We ran r2SCAN meta-GGA on PtTe2 (space group P-3m1) (-1% uniaxial strain along [11-20]) and found that its unit cell dimension a is 4.045 Å, its lattice parameter c is 5.558 Å, its theoretical density is 9.556 g/cm3, its mean nearest-neighbour distance is 2.700 Å, its minimum first-shell distance around Pt is 2.700 Å and its maximum first-shell bond length around platinum is 2.709 Å. Experiment gives unstrained PtTe2 (moncheite, P-3m1) a density of 10.16 g/cm³. Experiment gives unstrained PtTe2 (P-3m1) a = 4.026, c = 5.221 Å (diffraction). When Ga4PN3 (space group Pm-3m) is calculated with HSE06 hybrid DFT, the calculated bandgap is 0.00 eV. We ran DFT (PBEsol) on CdGeN2 (space group R-3m) and found that its minimum optical phonon frequency ω_min at the Γ point (imaginary modes negative) is 78.23 cm^-1. We ran PET-OMat-S (machine-learned potential) on CdMg7S5Se3 (space group P3m1) and found that its minimum optical phonon frequency ω_min at the Γ point (imaginary modes negative) is 24.45 cm^-1. We ran HSE06 hybrid DFT on RbBr2 (space group I4/mmm) and found that its minimum optical phonon frequency ω_min at the Γ point (imaginary modes negative) is 19.61 cm^-1. We ran HISS+SOC on SrMgAuSi2 (space group I-4m2) and found that its calculated bandgap is 0.00 eV. We ran AM05 on Mg2BiS (space group R-3m) and found that its ΔH_f is -0.74 eV per atom. We ran r²SCAN+D3(BJ) on Zr2SSe2Te (space group Pm) (uniaxially strained by +0.8% along [001]) and found that its maximum first-shell bond length around selenium is 2.711 Å and its average lateral strain is -0.158 %. When AgHg2InTe4 (space group I-42m) is calculated with r2SCAN meta-GGA (remark: without LO-TO splitting), the highest phonon wavenumber at q = 0 (without LO–TO splitting) is 161 cm^-1. We ran r2SCAN meta-GGA on Fr3Cs3H2Br4 (space group C2/m) and found that its calculated E_g^dir is 3.208 eV. We ran r²SCAN+rVV10 on Cu2ZnSiS4 (space group Pc) and found that its average volume per atom is 17.7 A^3/atom. Measurements on Cu2ZnSiS4 (Pmn21) find a volume of 18.26 Å³/atom (296 K, diffraction). We ran r2SCAN meta-GGA on RhPt3Zn4 (space group P4/mmm) and found that its average volume per atom is 13.9 A^3/atom. When Ba3SnS4 (space group Pmm2) (at p = 4 GPa) is calculated with PBEsol+D3(BJ), the average volume per atom is 25.6 A^3/atom. We ran HSE06 hybrid DFT on BaCuAlSi2 (space group I-4m2) (uniaxially strained by +1.6% along [001]) and found that its calculated bandgap is 0.00 eV. When CdZnSSe (space group Pmm2) is calculated with AFQMC, the cohesive energy (E_coh) is 2.862 eV per atom. We ran DFT (PBEsol) on Ti2Ir2BiSb (space group P-4m2) and found that its reciprocal of the direction-averaged inverse hole effective mass is 0.498 m_0, its G_VRH is 57.96 GPa, its aggregate Young's modulus Y (VRH) is 155.4 GPa, its C11 is 241.5 GPa and its C12 is 119.7 GPa. When CaCu4In (space group F-43m) (uniaxially strained by -0.75% along [001]) is calculated with HSE03, the mean density of states in a window of roughly ±0.2 eV centred on E_F is 0.411 states/eV per atom, the strain energy per atom is 0.230 meV atom⁻¹ and the tension-positive uniaxial stress is -0.614 GPa. We ran PBEsol+D3(BJ) on Lu2Sn2O7 (space group C2/m) and found that its reciprocal of the direction-averaged inverse hole effective mass is 2.006 m_0. When Ba2Cu2STeSe (space group Cm) (+1% biaxial strain in the (001) plane) is calculated with DFT (PBEsol), the minimum optical phonon frequency ω_min at the Γ point (imaginary modes negative) is 45.69 cm^-1. When Mg3Al3Sb3SO2 (space group Cm) (keeping the Cd3Al3Sb3SO2 lattice) is calculated with SevenNet-l3i5 (machine-learned potential), the minimum optical phonon frequency ω_min at the Γ point (imaginary modes negative) is -44.42 cm^-1. When NbCuAl (space group P4/nmm) is calculated with r²SCAN-L, the mean density of states in a window of roughly ±0.2 eV centred on E_F is 0.558 states/eV per atom. We ran r²SCAN+D3(BJ) on WSTe (space group R3m) and found that its unit cell dimension a is 3.345 Å, its lattice parameter c is 40.06 Å, its theoretical density is 8.815 g/cm3, its mean nearest-neighbour distance is 2.521 Å, its minimum first-shell distance around Te is 2.704 Å and its maximum first-shell bond length around tellurium is 2.706 Å. We ran vdW-DF2 on MgCd4S5 (space group R3m) (biaxial ε_∥ = -3.6%, (11-20) plane) and found that its strain energy per atom is 17.45 meV atom⁻¹ and its mean biaxial stress (tension positive) is -2.729 GPa. When Na2InAlS4 (space group I-4) is calculated with r2SCAN meta-GGA, the electron band mass is 0.34 m_0.